HgPbSeS (No. 6) was studied in PET-MAD-S 1.6 (machine-learned potential), where its energy of mixing ΔE$_{mix}$ (reference states: PbHgS$_{2}$ and PbHgSe$_{2}$, both in space group P3m1) equals 4.118 meV per atom.
A (100) slab of Lu-Pb compound LuPb$_{2}$ (No. 139) (7.7-Å-thick slab) was studied in DFT-PBEsol, where its γ$_{surf}$ equals 0.9 J m⁻².
Within DFT-PBEsol, SrSm$_{2}$Al$_{2}$O$_{7}$ (strontium samarium aluminum oxide) (No. 139) is found to have a G$_{Hill}$ of 100.2 GPa, a Young's modulus (Voigt–Reuss–Hill average) of 252.7 GPa, a C11 of 298.4 GPa and a C12 of 100.4 GPa. Experiment gives it a shear modulus of 109.1 GPa (polycrystal, sound velocity) and a Young's modulus of 252.3 GPa (polycrystal, 94.8% dense, sound velocity).
A neutral In$_\text{B}$ center in Al$_{2}$InBP$_{4}$ (No. 6) (simulation box of 32 atoms) was studied in evGW0@PBEsol, where its theoretical maximum gap around the Fermi energy equals 1.549 eV and its theoretical energy separation between the highest filled and lowest empty states equals 1.549 eV.
Within DFT (LDA), Mn substituting for Ga in hexagonal GaTe (P63/mmc) (1 in 16) is found to have a net spin magnetization integrated over the cell of 4.04 μ_B and a maximum site-projected spin moment of 3.767 μ_B.
Within EV93, a (100) slab of strontium dioxide (No. 63) (12.9-Å-thick slab) is found to have an ionization energy of 3.5 eV.
Within DFT-r2SCAN, ordered Ti$_{5}$Ta$_{0.5}$Nb$_{0.5}$ (No. 12) is found to have a calculated density of 5.967 g/cc, an average nearest-neighbor distance ⟨d$_{NN}$⟩ of 2.878 Å, a lattice constant a of 8.168 Å, a unit cell dimension b of 8.188 Å, a c-axis lattice parameter of 6.586 Å and a lattice angle β of the conventional cell of 108.0 deg.
the Ag-Cu compound AgCu$_{5}$ (No. 65) was studied in DFT-r2SCAN, where its lattice constant a equals 3.683 Å, its unit cell dimension b equals 10.98 Å, its c-axis lattice parameter equals 3.693 Å, its calculated density equals 9.466 g/cc, its average nearest-neighbor distance ⟨d$_{NN}$⟩ equals 2.541 Å and its separation of the closest pair of atoms equals 2.507 Å.
Within DFT-PBEsol, a Zn$_\text{Si}$ center in TiMnRuSi (titanium manganese ruthenium silicide) (No. 216) (1 out of 8) is found to have a lattice constant a of 5.855 Å, a mean distance between the dopant and its 8 nearest neighbours of 2.566 Å and a volume change per atom of 0.924 %.
Within DFT-r2SCAN, a sheet of TiSnPt2Se8 is found to have an ionization energy of 5.6 eV.
Within DFT (LDA), a neutral Hg$_\text{As}$ center in SnHg$_{2}$GeAs$_{4}$ (No. 82) (32-site supercell, all Δμ = 0 relative to the elemental phases) (remark: doubtful: it includes the strain energy of another functional's geometry) is found to have a ΔE$_{f}$ of 1.1 eV.
A (010) slab of orthorhombic perovskite bismuth indate (No. 33) (8.4-Å-thick slab) was studied in HSEsol, where its CBM depth below vacuum equals 2.8 eV.
A (110) slab of Sc-Mn-Cu compound Sc$_{5}$MnCu$_{4}$ (No. 123) (9.0-Å-thick slab) was studied in BEEF-vdW (remark: doubtful), where its magnetization M equals 0.3 μ_B/atom.
Co$_{2}$Ni$_{3}$Si$_{10}$ (cobalt nickel silicide) (No. 139) was studied in DFT-HSE06, where its DOS within ~0.4 eV of E$_{F}$ equals 0.126 states/eV per atom.
A neutral V$_\text{Li}$ center in LiTl$_{2}$TiCl$_{6}$ (lithium thallium titanium chloride) (No. 148) (simulation box of 40 atoms) was studied in DFT-HSE06 (remark: doubtful), where its DOS within ~0.4 eV of E$_{F}$ equals 0.095 states/eV per atom.
Within DFT-r2SCAN, a Pb$_\text{As}$ center in Nb$_{3}$AsSe$_{3}$ (No. 176) (1 out of 4) is found to have a lattice constant a of 10.04 Å, a c-axis lattice parameter of 3.568 Å, a mean distance between the dopant and its 6 nearest neighbours of 2.813 Å and a volume change per atom of 2.414 %.
the Rh-Pt compound Rh$_{4}$Pt$_{5}$ (No. 139) was studied in DFT-HSE06, where its cell volume per atom equals 14 Å3/atom.
A neutral V$_\text{P}$ center (site 2 of 2) in Al$_{3}$N$_{2}$P (No. 8) (simulation box of 36 atoms) was studied in SOGGA, where its net spin magnetization integrated over the cell equals 0.999 μ_B and its maximum site-projected spin moment equals 0.082 μ_B.
A neutral Au-on-In antisite (site 1 of 2) in Au15AgIn4 (P4/mmm) (40-atom cell) was studied in DFT-r2SCAN, where its mean outward displacement of first-shell atoms from the defect site equals -0.009 Å and its largest host-atom relaxation distance equals 0.033 Å.
Within DFT-HSE06, a (110) slab of Y-Pd-Ga compound Y$_{2}$PdGa (No. 123) (7.4-Å-thick slab) (remark: doubtful) is found to have a DOS within ~0.2 eV of E$_{F}$ of 0.709 states/eV per atom.
VMoO5 (P4/n) was studied in AK13, where its maximum site-projected spin moment equals 1.061 μ_B. Measurements on it find an ordered moment of 0.41 μB (for V, 2 K, neutron powder diffraction).
YCuSi3 (P2/m) was studied in DFT-r2SCAN, where its lattice constant a equals 4.078 Å, its unit cell dimension b equals 3.978 Å, its c-axis lattice parameter equals 10.64 Å, its calculated density equals 4.637 g/cc, its average nearest-neighbor distance ⟨d$_{NN}$⟩ equals 2.442 Å and its lattice angle β of the conventional cell equals 100.7 deg.
A (10$\bar{1}$0)-cut slab of Fe-Sn compound Fe$_{3}$Sn (about 9 Å thick, with lead in place of the outermost tin) was studied in DFT-r2SCAN, where its theoretical electronic band gap equals 0.0 eV.
A neutral Ge vacancy in Sr2GeTe4 (Ama2) (28-atom cell) was studied in TPSSh, where its theoretical maximum gap around the Fermi energy equals 0.907 eV and its theoretical energy separation between the highest filled and lowest empty states equals 0.907 eV.